Computed values

A nickel dopant on an indium site (site 1 of 3) in In7Te10 in #155 (site fraction 1/14) was studied in r²SCAN, where its a equals 15.25 angstrom, its lattice constant c equals 18.64 angstrom, its average of the 4 shortest interatomic distances from the doping site equals 2.528 angstrom and its relative change in volume per atom equals -3.245 %.
Within r²SCAN, the ZrPd5In4(110) surface in #123 (9.4-Å-thick slab) is found to have a calculated energy band gap of 0.0 eV.
Within r²SCAN, a tellurium dopant on a selenium site (site 2 of 2) in Ba4Se2IBr in #10 (site fraction 1/8) is found to have an a of 8.220 angstrom, a cell parameter along the b axis of 4.755 angstrom, a lattice constant c of 8.345 angstrom, an average of the 6 shortest interatomic distances from the doping site of 3.348 angstrom and a relative change in volume per atom of 1.429 %.
Zr4Ir4Fe3Co in #10 was studied in MACE-MPA-0 (machine-learned potential), where its average volume per atom equals 16 Å³/atom.
Within r2SCAN+SOC, a neutral magnesium interstitial in Mg6Ga5N in #167 (24-site supercell, all Δμ = 0 relative to the elemental phases) (remark: doubtful: it includes the strain energy of another functional's geometry) is found to have a ΔE_f of 1.4 eV.
Within r²SCAN, the (100) surface of AgCuF3 in Pnma (8.3 Å film) (remark: doubtful) is found to have a magnetic moment per atom of 0.2 Bohr magnetons per atom.
Within GGA-PBEsol, a gallium dopant on an aluminum site in Ca2Cu4Zn3Al in #115 (site fraction 1/4) is found to have a DOS within ~0.4 eV of E_F of 0.449 states/eV per atom.
Within DFT-LDA, the TlIO4(100) surface in #88 (8.8-Å-thick slab) (remark: doubtful: it includes the strain energy of another functional's geometry) is found to have a surface formation energy of 0.4 J m-2.
Within r²SCAN, the (100) surface of CaAgAsO4 in I-4 (5.6 Å film) (remark: doubtful: it includes the strain energy of another functional's geometry) is found to have a surface formation energy of 0.4 J m-2.
Within r²SCAN, the Sr2NiGe2(010) surface in #12 (8.6-Å-thick slab) is found to have an E_vac − E_F of 3.1 eV.
Ca4H2F2BrCl3 in #42 was studied in SevenNet-0+D3(BJ) (machine-learned potential), where its average volume per atom equals 17 Å³/atom.
Within PBEsol+DMFT, the Mn2Ag2AlS6(010) surface in #12 (10.1-Å-thick slab) is found to have a max. long-lived d moment (PM state) of 3.550 Bohr magnetons and a maximum short-time (τ = 0) d-shell moment of 3.724 Bohr magnetons.
Within HSE, the (11-20) surface of Sc2Te3 in R-3 (7.0 Å film) is found to have a surface formation energy of 0.5 J m-2.
A neutral iridium vacancy (next to 12 Ir) in Ir3Ni in #187 (simulation box of 36 atoms) was studied in HISS, where its DOS within ~0.4 eV of E_F equals 0.776 states/eV per atom.
Within GGA-PBEsol, an antimony dopant on a niobium site in Ca5NbN4F2 in #38 (site fraction 1/4) is found to have a substitution energy E_sub of 4.0 eV.
Within GGA-PBEsol, Mg substituting for Mn in MnIr3 in I4/mmm (1 in 8) is found to have a substitution energy E_sub of 0.1 eV.
Within GGA-PBEsol, Ga5Sb2AsSe3 in Pmm2 is found to have an average volume per atom of 26 Å³/atom.
A cadmium dopant on a scandium site in ScIn2GaN4 in #8 (site fraction 1/4) was studied in r2SCAN+D3(BJ), where its substitution energy E_sub equals 6.2 eV.
CdHgS2 in P3m1 was studied in GGA-PBEsol, where its a equals 4.142 angstrom, its lattice constant c equals 13.48 angstrom, its theoretical density equals 6.254 g cm⁻³, its average nearest-neighbor distance equals 2.531 angstrom and its minimum distance between any two atoms equals 2.524 angstrom.
Pb substituting for Sc in BaSc2O4 in I41/amd (1 in 8) was studied in GGA-PBEsol (remark: doubtful), where its net magnetic moment of the simulation cell (spin only) equals 0.489 Bohr magnetons and its largest local magnetic moment (spin contribution) equals 0.080 Bohr magnetons.
Within GGA-PBEsol, ZrSe in #109 is found to have an average volume per atom of 19 Å³/atom.
Mg2Cd3Se2Te3 in #119 was studied in PET-OMat-S+D3(BJ) (machine-learned potential), where its average volume per atom equals 32 Å³/atom.
An arsenic dopant on an oxygen site (site 1 of 4) in La2TaNbO8 in #5 (site fraction 1/16) was studied in GW (G0W0@r2SCAN), where its calculated highest occupied to lowest unoccupied eigenvalue gap equals 1.747 eV.
Bi3Sb9Se10Cl2Te6 in P1 (middle pair) was studied in rVV10, where its calculated largest energy gap near the Fermi level equals 0.252 eV and its calculated highest occupied to lowest unoccupied eigenvalue gap equals 0.000 eV.
Within r2SCAN+SOC, a phosphorus dopant on a carbon site (site 2 of 2) in TiNbC in #160 (site fraction 1/8) is found to have a substitution energy E_sub of 0.9 eV.
Si3C2 in #44 was studied in MS2, where its DOS within ~0.4 eV of E_F equals 0.082 states/eV per atom.
the MgZn3Se3Te(11-20) surface in #160 (8.2-Å-thick slab) was studied in r²SCAN, where its ionization energy equals 5.9 eV.
Within r²SCAN, Mg3Y3CuGe2 in #189 is found to have a formation energy from the elements of -0.7 eV per atom.
Within HSE06+D3(BJ), a tin dopant on an indium site (4-fold site) in In2Te3 in #1 (site fraction 1/14) is found to have a substitution energy E_sub of 0.5 eV.
the Sc5S2(001) surface in #15 (9.3-Å-thick slab) was studied in GGA-PBEsol, where its DOS within ~0.2 eV of E_F equals 1.317 states/eV per atom.
When undoped NiMoO4 (P2/c) is measured, the band gap is 1.7 eV (polycrystal, 295 K, optical reflectance edge). Within B3LYP, an aluminum dopant on a nickel site in wolframite-type NiMoO4 (site fraction 1/4) (remark: not the ground state; doubtful: the cell isn't fully relaxed) is found to have a calculated largest energy gap near the Fermi level of 2.084 eV, a calculated highest occupied to lowest unoccupied eigenvalue gap of 0.000 eV, a net magnetic moment of the simulation cell (spin only) of 5 Bohr magnetons and a largest local magnetic moment (spin contribution) of 1.672 Bohr magnetons.
CeHg3 in #194 was studied in DFT-LDA, where its magnetic moment per atom equals 0.2 Bohr magnetons per atom.